compound, space group, case, theory, remark, result, lab value
Cd3MgS3Se, P3m1, -, hybrid DFT (HSE06), -, calculated smallest direct gap 2.105 eV, -
CoPdSi₄, "R3̄m, no. 166", uniaxial strain ∥ [0001]: -2%, AM05, "doubtful: the average over energy may be far from the value at the Fermi level itself, and can even change the other way", density of states within about 0.4 eV of the Fermi level 0.223 states/eV per atom, -
Ba2ZrSnO6, Fm-3m, -, WC, -, volume 14 Å³/atom, -
Ga₆AlP₃As₄, "R3m, no. 160", uniaxial strain ∥ [112̄0]: +1.5%, AM05, -, hole mass (harmonic mean over directions) 0.168 m_e, -
Pb₃Ti₂SnO₉, "Cm, no. 8", sheared by +4.5% between the [001] and [010] axes, optB86b-vdW, doubtful, mean electron mass 1.22 m_e, -
In₂Ga₂SeTe₃, "Pmm2, no. 25", external pressure of 1.5 GPa, PBE+D3, -, density of states within about 0.2 eV of the Fermi level 0.391 states/eV per atom, -
NbSnTe₄, -, two-dimensional crystal, RPBE, -, density of states within about 0.2 eV of the Fermi level 0.377 states/eV per atom, -
AuCu4, R-3m, -, DFT-PBEsol, -, density of states within about 0.2 eV of the Fermi level 0.307 states/eV per atom, -
SrFe₃Ge₄O₁₂, "C2, no. 5", -, DFT (r2SCAN), -, largest spin moment on one atom 3.680 μB, -
clausthalite (lead monoselenide), -, -, DFT-PBEsol, -, bulk modulus 54 GPa, "bulk modulus 47.7 GPa (cubic, from single-crystal elastic constants)"
Zr₃Si₃N₈, "P6̄, no. 174", -, DFT-PBE, -, elastic constant C33 290.7 GPa; elastic constant C44 26.50 GPa; Poisson's ratio (Hill average) 0.379; longitudinal speed of sound in a polycrystal 6.892 km/s; transverse speed of sound in a polycrystal 3.046 km/s; elastic Debye temperature 426.1 K, -
NbRuMo2, Fm-3m, -, DFT (r2SCAN), doubtful, mean Fermi velocity 3.349 10⁵ m/s, -
TiBiFe2O6, R3, -, DFT (r2SCAN), not the ground state; doubtful: it includes the strain energy of another functional's geometry, energy of formation -2.0 eV/atom, -
bcc elemental tantalum, -, -, EAM (force field), -, volume 18 Å³/atom, volume 18.06 Å³/atom (diffraction)
SnGe₅N₈, "F4̄3m, no. 216", -, DFT-PBE, -, energy of formation 0.1 eV/atom, -
HfGeO₄ (hafnium germanate), "I4̄m2, no. 119", -, DFT-PBE, -, hole mass (harmonic mean over directions) 4.131 m_e, -
Ba₂TiSnO₆, "P4/mmm, no. 123", uniaxial strain ∥ [100]: +3%, hybrid DFT (HSE06), -, calculated smallest direct gap 4.209 eV, -
TaSbO₅, "I4mm, no. 107", external pressure of 10 GPa, HSE06@PBE, -, calculated band gap 3.7 eV, -
LiCuGa2S4, Ama2, -, DFT-PBEsol, -, density 3.737 g/cm³; lattice constant a 7.504 Å; lattice constant b 7.561 Å; lattice constant c 10.59 Å, -
Ba₆Mg₁₄NiCu₈, "Fm3̄m, no. 225", -, DFT-PBE, -, volume 24 Å³/atom, -
YScAlN3, Imm2, -, revPBE, doubtful, mean electron mass 0.30 m_e, -
RuCo2NiSi8, Cmmm, "+2% biaxial strain in the (001) plane, other dimensions held", DFT-PBE, -, density of states within about 0.4 eV of the Fermi level 0.366 states/eV per atom, -
1T-hafnium(IV) selenide, "P3̄m1, no. 164", -, PBE+D3(BJ), -, energy of formation -1.3 eV/atom, -
Y6GaAlN8, C2/m, -, DFT-PBEsol, -, bulk modulus 179 GPa, -
ZrSi₃C₄, "P3m1, no. 156", -, SevenNet-0 (machine-learned potential), -, shear modulus (Hill average) 63.34 GPa; Young's modulus (Hill average) 171.8 GPa; elastic constant C11 332.2 GPa; elastic constant C12 130.1 GPa; elastic constant C13 128.5 GPa; elastic constant C33 354.9 GPa, -
NbSSe, -, "two-dimensional crystal, both in-plane lattice constants changed by -1.5%", GFN1-xTB (tight binding), -, "density of states within about 0.2 eV of the Fermi level 1.505 states/eV per atom; energy relative to the unstrained cell 2.803 meV/atom; mean in-plane stress, positive in tension -1.087 N/m", -
NbWS4, P-6m2, +0.8% biaxial strain in the (0001) plane, GFN1-xTB (tight binding), -, volume 17 Å³/atom, -
InGaAlAs₃, "P3m1, no. 156", -, LAK, -, hole mass (harmonic mean over directions) 0.162 m_e, -
Pb₄Nb₂O₉, "P3̄m1, no. 164", -, DFT-PBE, -, mean electron mass 0.67 m_e, -
K₃Ta₂NbS₉, "P4/mmm, no. 123", -, DFT-PBE, doubtful: it includes the strain energy of another functional's geometry, energy of formation -1.0 eV/atom, -
AuSn₃, "P4/mmm, no. 123", -, DFT-PBE, doubtful, density of states within about 0.2 eV of the Fermi level 0.572 states/eV per atom; mean Fermi velocity 8.050 10⁵ m/s, -
wurtzite AlN, P63mc, -, r²SCAN+rVV10, without LO-TO splitting, top optical phonon 745 cm-1, "AlN (F-43m): highest zone-centre phonon 646 cm⁻¹ (film, infrared spectroscopic ellipsometry)"